DFT results

With r2SCAN, we obtain for Y3Cu4Si3Ge (space group Imm2) a mean atomic volume of 16.9 Å3/atom. Calculations on ZrCo$_{2}$Al (space group #221) with HSE06 (remark: doubtful) yield a mean atomic volume of 15.0 Å3/atom. In experiments on InS (Pnnm), the volume is 23.29 Å³/atom (diffraction). With r2SCAN+D3(BJ)-ATM+SOC, we obtain for InS (space group R-3m) a mean atomic volume of 26.6 Å3/atom. With PET-OMat-S (machine-learned potential), we obtain for FeCo$_{3}$Pt (space group #11) a mean atomic volume of 12.1 Å3/atom. With PBEsol, we obtain for WPd$_{3}$ (space group #139) a mean atomic volume of 14.5 Å3/atom. Calculations on TaNb2Mo5 (space group Fmmm) with r2SCAN yield a mean atomic volume of 16.4 Å3/atom. Calculations on AuN2Se (space group P-1) with HSE06+D3(BJ) yield a mean atomic volume of 22.8 Å3/atom. With PBEsol, we obtain for In$_{2}$GaAlPAs$_{3}$ (space group #42) a mean atomic volume of 24.6 Å3/atom. With PBEsol, we obtain for Hg$_{8}$Zn$_{4}$Se$_{6}$TeS$_{5}$ (space group #8) a mean atomic volume of 25.7 Å3/atom. Calculations on Ca$_{6}$Zn$_{5}$Sn (space group #71) with PBEsol yield a mean atomic volume of 24.2 Å3/atom. In the lab, FePt3 (Pm-3m) shows a volume of 14.42 Å³/atom (diffraction). Calculations on FePt3 (space group P63/mmc) with r2SCAN yield a mean atomic volume of 14.7 Å3/atom. With MACE-MPA-0 (machine-learned potential), we obtain for Mg3Cd3SeSTe4 (space group Cm) a mean atomic volume of 32.5 Å3/atom.